Q: What does DFT-r2SCAN give for Li₂TmTl₅ in P4/mmm?
A: The density ρ is 10.68 g/cm^3, the decomposition energy ΔE_d (compound minus competing phases) is 33 meV/atom and the total DOS at the Fermi energy is 0.41 per eV per atom.

Q: What does DFT-PBE give for TiHg in P4/nmm?
A: The volume per atom is 19.5 Å³ per atom.
In the lab, TiHg (P4/mmm) shows a volume of 18.29 Å³/atom (diffraction).

Task: estimate the r²SCAN, of the electrons alone, at long wavelengths result for Cs₃HgBr₅ in I4/mcm.
Answer: optical birefringence 0.023 and refraction index 1.752

Task: estimate the r²SCAN+rVV10 result for beta-KBiP₂Se₆.
Answer: total (electronic + ionic) dielectric constant 20.3

Task: estimate the r²SCAN+D4 result for NbVO₅ in Pmn2₁.
Answer: magnetic moment 0.00 Bohr magnetons per atom

Q: What does DFT-r2SCAN give for AcMg₂ in P6₃/mmc?
A: The calculated electronic band gap is 0.00 eV.

Task: estimate the r²SCAN+rVV10 result for AlTeBr in Pca21.
Answer: magnetic moment 0.00 Bohr magnetons per atom

Task: estimate the r²SCAN+rVV10 result for ordered K₀.₅Na₀.₅CdP in Pmma.
Answer: density ρ 3.88 g/cm^3, decomposition energy ΔE_d (compound minus competing phases) 58 meV/atom and cohesive energy (E_coh) 2.37 eV per atom